DFT results

When As4Si11 (C2/m) is calculated with r2SCAN meta-GGA, the average volume per atom is 21.9 Å^3/atom.

When As2Bi3Sb (Cm) is calculated with r2SCAN meta-GGA, the average volume per atom is 30.7 Å^3/atom.

We ran HSE06+D3 on WSe2 (tungsten(IV) selenide) (P-6m2) and found that its average volume per atom is 19.0 Å^3/atom. Experiment gives WSe2 (P63/mmc) a volume of 20.15 Å³/atom (diffraction).

We ran r2SCAN+U on Ag3In2O12V3 (Ia-3d) and found that its average volume per atom is 13.0 Å^3/atom.

When Ca2CuP3Zn2 (P63/mmc) is calculated with r2SCAN meta-GGA, the average volume per atom is 18.7 Å^3/atom. Measurements on Ca2CuP3Zn2 (P63/mmc) find a volume of 19.04 Å³/atom (diffraction).

When TlAuGeTe3 (I422) is calculated with r2SCAN meta-GGA, the average volume per atom is 33.4 Å^3/atom.

When W5Mo (P-3m1) is calculated with r2SCAN+rVV10, the average volume per atom is 15.8 Å^3/atom.

When cubic perovskite strontium metasilicate is calculated with r2SCAN meta-GGA, the average volume per atom is 9.8 Å^3/atom. In experiments on SrSiO3 (C2/c), the volume is 14.92 Å³/atom (293 K, diffraction).

We ran r2SCAN meta-GGA on NO2SY3 (P63mc) and found that its average volume per atom is 16.9 Å^3/atom.

We ran r2SCAN meta-GGA on C3Cr2Np2 (C2/m) and found that its average volume per atom is 12.7 Å^3/atom.

When BaLa2O6Ti (Pc) is calculated with r2SCAN meta-GGA, the average volume per atom is 15.1 Å^3/atom.

We ran r2SCAN+rVV10 on Cs3BaBi4O12 (Im-3m) and found that its average volume per atom is 15.9 Å^3/atom.

We ran r2SCAN+U on Bi8Fe5Cr3O24 (P1) and found that its average volume per atom is 12.2 Å^3/atom.

When ordered GaTiTa0.75Nb0.25O6 (Pm) is calculated with r2SCAN+rVV10, the average volume per atom is 10.7 Å^3/atom.

We ran r2SCAN meta-GGA on In2KO3 (I4/mmm) and found that its average volume per atom is 17.7 Å^3/atom.

When CuSbTeSe (P3m1) is calculated with HSE06 hybrid DFT, the average volume per atom is 26.2 Å^3/atom.

When CoZn3 (R3) is calculated with r2SCAN meta-GGA, the average volume per atom is 12.9 Å^3/atom.

When Th3N4 (trithorium tetranitride) (I-43d) is calculated with r2SCAN meta-GGA, the average volume per atom is 15.9 Å^3/atom. In the lab, Th3N4 (R-3m) shows a volume of 16.94 Å³/atom (diffraction).

We ran HSEsol on Cl16Cs4I3NaSn8Te (P1) and found that its average volume per atom is 35.4 Å^3/atom.

We ran HSE06+D3 on Ga6S4Se4Te (Pmmn) and found that its average volume per atom is 23.9 Å^3/atom.

When Ca2MgS3 (P-3m1) is calculated with HSE06 hybrid DFT, the average volume per atom is 21.2 Å^3/atom.

When CuCo3O7 (P-1) is calculated with r2SCAN meta-GGA, the average volume per atom is 8.8 Å^3/atom.

We ran r2SCAN+rVV10 on Ag2AsSc3Te4 (R-3m) and found that its average volume per atom is 24.7 Å^3/atom.

We ran r2SCAN meta-GGA on Li2C6H2O4·2H2O (C2/m) and found that its average volume per atom is 9.0 Å^3/atom. In experiments on Li2C6H2O4·2H2O (C2/m), the volume is 9.07 Å³/atom (273 K, diffraction).